Computed values

MACE-MPA-0+D3(BJ) (machine-learned potential) gives ZnSnPSb (#24) (remark: without LO-TO splitting) a highest zone-center phonon frequency of 310 cm-1.

vdW-DF-C09 gives SiTe2 (P-3m1) a density of states at the Fermi level of 0.491 states/eV per atom and a mean Fermi velocity of 5.080 10⁵ m/s.

PBEsol gives CuPt-ordered In₂PAs (remark: doubtful) an elastic constant C44 of 24.85 GPa, a Poisson's ratio (Hill average) of 0.295, a Vickers hardness (empirical estimate) of 4.198 GPa, a longitudinal speed of sound in a polycrystal of 4.290 km/s, a transverse speed of sound in a polycrystal of 2.313 km/s and an elastic Debye temperature of 256.9 K.

vdW-DF-cx predicts that a two-dimensional crystal of HfZrTiSe₆ (biaxial in-plane strain ε = +2.4%) has a theoretical band gap of 0.29 eV.

HSE06 predicts that a sheet of GeInSbTe4 (on the lattice of GeBiSbTe4) (remark: doubtful) has an ionization energy of 5.61 eV.

r2SCAN predicts that Y₃Sc₂In₃N₈ (#8) (+3% biaxial strain in (010), no Poisson relaxation) has a theoretical smallest direct gap of 1.343 eV.

PET-OMat-S (machine-learned potential) gives MnZn₃ (#123) ((100) plane strained biaxially by +1.5%) (remark: doubtful) an energy relative to the unstrained cell of 2.746 meV/atom and a mean in-plane stress, positive in tension of 2.075 GPa.

PET-OMat-S (machine-learned potential) gives Cu₂SnGeO₆ (#146) a volume of 10.7 Å³/atom.

PBEsol predicts that HgZn₂SeTe₂ (#156) has a lattice constant a of 4.293 Å, a lattice constant c of 10.62 Å, a density of 6.519 g/cm³, a mean distance to the nearest neighbour of 2.602 Å, a shortest distance from Hg to its first shell of neighbours of 2.630 Å and a longest distance from Hg to its first shell of neighbours of 2.759 Å.

HSE06 gives Tl2Ga2SSe3 (P3m1) (at 1 GPa) (remark: doubtful: the step to a band edge, which was taken from another method's bands, may not hold here) a theoretical smallest direct gap of 0.503 eV.

r2SCAN+D3(BJ) gives AuInF₄ (#65) (remark: doubtful) a lattice constant b of 7.997 Å.

PBE predicts that InGa₆AlN₈ (#111) (+2.4% biaxial strain in (001), no Poisson relaxation) has an energy relative to the unstrained cell of 13.99 meV/atom and a mean in-plane stress, positive in tension of 8.026 GPa.

PBE+D3(BJ) gives RbAgCl₂ (#164) a volume of 27.4 Å³/atom.

Buckingham (force field) gives anatase titanium(IV) oxide (at 2 GPa) a volume of 11.2 Å³/atom. Experiment gives TiO2 (I41/amd) at ambient pressure a volume of 11.17 Å³/atom (diffraction).

PET-OMat-S (machine-learned potential) gives Ti₃V₂C₂N₃ (#160) a formation energy of -1.20 eV/atom.

PBE0@PBE gives GeSi₃ (#63) a theoretical band gap of 1.57 eV.

PET-OMAD-S (machine-learned potential) gives hexagonal Ta5Si3 (P63/mcm) a volume of 15.7 Å³/atom. In experiments on Ta5Si3 (I4/mcm), the volume is 15.44 Å³/atom (diffraction).

PBE+U predicts that Sr₂InNiO₅ (#46) has a lattice constant a of 16.99 Å, a lattice constant b of 5.626 Å and a lattice constant c of 5.385 Å.

PBEsol predicts that GeSi3O8 (Immm) (-0.75% biaxial strain in the (001) plane) has an energy relative to the unstrained cell of 2.587 meV/atom and a mean in-plane stress, positive in tension of -6.204 GPa.

PBE predicts that Mg₃Cd₂O₅ (#139) has a hole mass (harmonic mean over directions) of 0.696 m_e.

r2SCAN predicts that BaSnZr₂O₆ (#25) has a lowest optical phonon at the zone centre (negative if imaginary) of 27.97 cm⁻¹, a mean electronic relative permittivity of 4.906 and a long-wavelength refractive index (mean over directions) of 2.215.

PBEsol predicts that MnFeCo6 (P4/mmm) has a net magnetic moment of 1.82 μB/atom.

PBEsol predicts that RhCu₂Al₂ (#160) has a volume of 13.3 Å³/atom.

RPBE predicts that titanium monosilicide (TiSi) (#65) ((010) plane strained biaxially by +4.5%) (remark: without LO-TO splitting) has a highest zone-center phonon frequency of 309 cm-1.

r2SCAN gives BaSrTiZrO₆ (#216) a theoretical band gap of 2.84 eV.

PBEsol gives LaCo₂As₂ (#139) a density of states within about 0.2 eV of the Fermi level of 0.561 states/eV per atom, a spin polarisation near the Fermi level of 1.27 % and a largest spin moment on one atom of 0.780 μB.

PBEsol predicts that GeSi₅N₈ (#6) (under uniaxial strain of +2.4% in the [001] direction) has a longest distance from N to its first shell of neighbours of 1.839 Å and a mean transverse strain of -0.678 %.

MACE-MPA-0 (machine-learned potential) predicts that TaNbAl6 (P4/mmm) (-1% biaxial strain in the (001) plane) has an energy relative to the unstrained cell of 3.864 meV/atom and a mean in-plane stress, positive in tension of -4.136 GPa.

r2SCAN predicts that hafnium titanate (HfTiO₄) (#8) ((010) plane strained biaxially by +1%) has a longest distance from O to its first shell of neighbours of 2.355 Å and a strain normal to the (010) plane of -0.778 %.

PET-MAD-S 1.6 (machine-learned potential) predicts that SrCaPt₁₀ (#191) (remark: without LO-TO splitting) has a highest zone-center phonon frequency of 253 cm-1.

PBEsol predicts that rock salt rubidium chloride (#225) ((001) plane strained biaxially by -1.5%) has a static dielectric constant of 5.1. Experimentally, unstrained RbCl (Fm-3m) has a static permittivity of 4.91.

r2SCAN predicts that LaLuFe₂O₆ (#155) (remark: doubtful: it includes the strain energy of another functional's geometry) has a formation energy of -2.64 eV/atom.